When GaN5O14 (I-4) at ambient pressure is measured, a = 9.277, c = 6.115 Å (single crystal, 298 K, single-crystal X-ray diffraction). Within r²SCAN+D3(BJ), GaN5O14 [I-4] (at 3 GPa) is found to have a lattice parameter along the a axis of 8.615 angstrom, a lattice parameter c of 5.719 angstrom, a crystallographic density D<sub>x</sub> of 2.846 g/cm3, a mean nearest-neighbour (NN) spacing of 1.265 angstrom, a shortest O nearest-neighbour distance of 1.133 angstrom and a maximum first-shell bond length around oxygen of 1.340 angstrom.
Li<sub>2</sub>NiIn [F-43m] (ε<sub>biax</sub> = +2.4% in the (111) plane, all other strains zero) was studied in DFT-PBEsol, where its density of states within about 0.2 eV of the Fermi energy equals 0.478 states/eV per atom, its average Fermi velocity equals 6.621 10⁵ m/s, its strain energy equals 7.222 meV atom⁻¹ and its mean biaxial stress (tension positive) equals 3.456 GPa.
ordered In<sub>0.75</sub>Ga<sub>0.25</sub>N [Pm] (under +1.2% shear between [010] and [100]) was studied in DFT-PBEsol (remark: without LO-TO splitting), where its highest Γ-point phonon frequency equals 610 1/cm.
Measurements on TiO2 (anatase, I41/amd) find a smallest direct gap of 3.98 eV (experiment quoted from earlier work). Within hybrid DFT (HSE06), titanium dioxide (TiO<sub>2</sub>) [P3<sub>2</sub>21] is found to have a theoretical E<sub>g</sub> (direct) of 5.206 eV.
Within DFT-PBEsol, AsNbS<sub>4</sub> [I-4] is found to have a crystallographic density D<sub>x</sub> of 3.212 g/cm3, a mean nearest-neighbour (NN) spacing of 2.301 angstrom, a lattice parameter along the a axis of 5.413 angstrom, a lattice parameter c of 10.45 angstrom and a mean As-site bond distance (CN = 4) of 2.386 angstrom.
Within DFT-PBE, CuZr2 [I4/mmm] is found to have a density of states within about 0.2 eV of the Fermi energy of 0.599 states/eV per atom and an average Fermi velocity of 3.998 10⁵ m/s.
Within LAK, In6AlP5As2 [R3m] is found to have an electron effective mass of 0.11 m0.
Within DFT-PBEsol, Al<sub>4</sub>P<sub>2</sub>AsSb [R3m] is found to have a second-order elastic constant C<sub>33</sub> of 142.5 GPa, a second-order elastic constant C<sub>44</sub> of 33.30 GPa, a Hill-averaged Poisson ratio of 0.272, a calculated Vickers hardness (empirical relation) of 5.835 GPa, a longitudinal wave velocity of the polycrystalline aggregate of 6.116 km/s and a S-wave velocity of the polycrystalline material of 3.421 km/s.
β-cesium lead iodide (ε<sub>biax</sub> = +2% in the (001) plane, all other strains zero) was studied in PET-MAD-S 1.6+D3(BJ) (machine-learned potential), where its strain energy equals 4.262 meV atom⁻¹ and its mean biaxial stress (tension positive) equals 0.668 GPa.
Within DFT (LDA), Cu<sub>2</sub>Sb<sub>2</sub>S<sub>5</sub> [P-3m1] (remark: doubtful: it includes the strain energy of another functional's geometry) is found to have a formation energy of -0.2 eV/atom.
Experiment gives unstrained MgSiO3 (enstatite, Pbca) a band gap of 8.8 eV (300 K, normal-incidence specular reflectance). clinoenstatite (magnesium metasilicate) [P2<sub>1</sub>/c] (+0.8% (010) biaxial strain) was studied in HSEsol, where its theoretical E<sub>g</sub> (direct) equals 6.548 eV.
Within DFT-PBEsol, ordered Mg<sub>0.25</sub>Zn<sub>0.75</sub>O [P-4m2] is found to have a lattice parameter along the a axis of 3.232 angstrom, a lattice parameter c of 9.028 angstrom, a crystallographic density D<sub>x</sub> of 5.007 g/cm3, a mean nearest-neighbour (NN) spacing of 1.970 angstrom, a shortest O nearest-neighbour distance of 1.967 angstrom and a maximum first-shell bond length around oxygen of 1.975 angstrom.
B<sub>2</sub>AlP<sub>2</sub>As [P3m1] (+1.2% axial strain in the [0001] direction) was studied in TPSS, where its atomic volume equals 15 Å³/atom.
Within DFT (r2SCAN), ordered GaP<sub>0.375</sub>As<sub>0.625</sub> [P2] is found to have a shortest P nearest-neighbour distance of 2.371 angstrom and a maximum first-shell bond length around phosphorus of 2.381 angstrom.
Within DFT-PBEsol, ordered Mg<sub>0.5</sub>Zn<sub>0.5</sub>O [P3m1] (-3% axial strain in the [11-20] direction) is found to have a strain energy of 4.337 meV atom⁻¹ and a uniaxial stress σ (positive in tension) of -3.827 GPa.
Within PBEsol+D3(BJ), Cd<sub>2</sub>AsCl [P3m1] (-3.6% (0001) biaxial strain) is found to have a strain energy of 21.65 meV atom⁻¹ and a mean biaxial stress (tension positive) of -3.506 GPa.
Within HSE06@PBE, TaO2H [P4/mmm] is found to have a theoretical band-gap energy of 2.8 eV.
Hf<sub>3</sub>Zr<sub>3</sub>SiC<sub>2</sub>N<sub>3</sub> [Cm] was studied in DFT (LDA), where its density of states within about 0.4 eV of the Fermi energy equals 0.281 states/eV per atom.
Within DFT-PBEsol, TiIn<sub>3</sub>O<sub>6</sub> [R3] (+3.6% axial strain in the [11-20] direction) is found to have a density of states within about 0.2 eV of the Fermi energy of 0.318 states/eV per atom, a spin polarization near the Fermi level of 30.57 %, a largest atomic spin magnetic moment of 0.194 Bohr magnetons, a strain energy of 8.222 meV atom⁻¹ and a uniaxial stress σ (positive in tension) of 6.070 GPa.
KCu<sub>3</sub>O<sub>2</sub> [R-3m] was studied in DFT-PBEsol, where its crystallographic density D<sub>x</sub> equals 4.445 g/cm3, its mean nearest-neighbour (NN) spacing equals 1.947 angstrom and its lattice parameter along the a axis equals 6.128 angstrom.
L12 TiPd3 [Pm-3m] was studied in DFT-PBEsol (remark: without LO-TO splitting), where its highest Γ-point phonon frequency equals 219 1/cm.
Experiment gives SnO2 (P42/mnm) a volume of 11.92 Å³/atom (diffraction). Within DFT (LDA), rutile tin dioxide [P4<sub>2</sub>/mnm] is found to have an atomic volume of 12 Å³/atom.
Within HSE06@PBE, ordered InSe<sub>0.5</sub>S<sub>0.5</sub> [P-6m2] is found to have a theoretical band-gap energy of 1.2 eV.
Pt<sub>3</sub>NiGeSi<sub>3</sub> [Pm] was studied in optB88-vdW, where its theoretical band-gap energy equals 0.0 eV.
Ca2Cd2SbAsI2 [Fmm2] (+3.6% shear strain between [001] and [100]) was studied in PW91, where its theoretical band-gap energy equals 1.1 eV.
Within MEAM (force field), Fe4Co [Fmmm] (-1% uniaxial strain along [010]) is found to have an atomic volume of 12 Å³/atom.
Within DFT (LDA), FeNi<sub>2</sub> [Cmmm] is found to have a formation energy of 0.0 eV/atom.
Within PET-OMAD-S+D3(BJ) (machine-learned potential), ordered Ge<sub>0.25</sub>Si<sub>0.75</sub>O<sub>2</sub> [Cmmm] is found to have an atomic volume of 8 Å³/atom.
Y<sub>2</sub>TaNbO<sub>8</sub> [Immm] was studied in DFT (r2SCAN), where its atomic volume equals 13 Å³/atom.
Within DFT (LDA), ordered In<sub>2</sub>S<sub>2.5</sub>Se<sub>0.5</sub> [C2] is found to have an atomic volume of 22 Å³/atom.
Within DFT-PBEsol, CoPt3Si4 [Pm] is found to have a shortest Co nearest-neighbour distance of 2.303 angstrom and a maximum first-shell bond length around cobalt of 2.857 angstrom.
Within DFT-PBE, a two-dimensional crystal of ordered SnSe<sub>0.5</sub>S<sub>0.5</sub> (with the lattice vectors of Ge<sub>2</sub>SeS) is found to have an ionization potential (IP) of 4.1 eV.